DFT results

[LDA] LaGa2 (P6/mmm): formation energy from the elements = -0.7 eV/atom [observed: formation enthalpy = -208 kJ/mol (give or take 0.025, by direct synthesis calorimetry)]
[GGA-PBE] GeBiGaTe4 (I-4m2): formation energy from the elements = 0.0 eV/atom